Simulation summary

Sn$_4$S$_2$Se$_5$Te (space group P3m1) by r2SCAN+rVV10 → volume 26 Å³/atom
Rb$_3$TeF (space group Pm$\bar{3}$m) by r2SCAN → lowest optical phonon at the zone centre (negative if imaginary) 49.59 cm⁻¹
TiIr (space group Pm-3m) by HISS → volume 15 Å³/atom; vs expt.: TiIr (P4/mmm): volume 14.74 Å³/atom (diffraction)
Ca2NH (space group P-3m1) by LDA → calculated smallest direct gap 1.787 eV
GeB2ZrS3O3 (space group P1) by PBEsol → transverse speed of sound in a polycrystal 2.303 km/s, elastic Debye temperature 297.8 K
BN (space group P$\bar{6}$m2), at a pressure of 4.5 GPa by r2SCAN+rVV10 (remark: without LO-TO splitting) → highest zone-center phonon frequency 1389 cm-1; vs expt.: BN (hexagonal, AA' stacking, P63/mmc) at ambient pressure: highest zone-centre phonon 1366 cm⁻¹ (Raman spectroscopy)
Pd$_3$B (space group P6$_3$22) by optB88-vdW (remark: doubtful: it includes the strain energy of another functional's geometry) → formation energy -0.2 eV/atom
Al$_2$At$_3$ (space group I4$_1$/amd), at the lattice parameters of Tl$_2$At$_3$ by PBEsol → lowest optical phonon at the zone centre (negative if imaginary) -68.57 cm⁻¹
GaAsO4 (space group Cmmm) by SevenNet-0 (machine-learned potential) → lowest optical phonon at the zone centre (negative if imaginary) 124.5 cm⁻¹
MgCu2-type Pt$_2$Ba by OFR2 → density of states within about 0.2 eV of the Fermi level 0.548 states/eV per atom
ZnIrSr (space group P$\bar{6}$m2) by r2SCAN → volume 23 Å³/atom
In3N2P (space group P3m1), +2% uniaxial strain along [11-20] by PBEsol → lowest optical phonon at the zone centre (negative if imaginary) 33.80 cm⁻¹
SnInF$_5$ (space group Immm) by r2SCAN (remark: doubtful: two programs disagree under PBEsol) → calculated band gap 2.5 eV
Al$_4$NiPdY$_2$ (space group Amm2) by OFR2 (remark: doubtful: it includes the strain energy of another functional's geometry) → formation energy -0.7 eV/atom
Pt$_3$PdIr$_4$ (space group I4/mmm), at the lattice parameters of Co$_4$PdPt$_3$ by r2SCAN → mean distance to the nearest neighbour 2.655 Å, mean distance from the Ir site to its 12 nearest neighbours 2.662 Å
YAgTe2 (space group P212121) by r2SCAN+D3(BJ) → volume 29 Å³/atom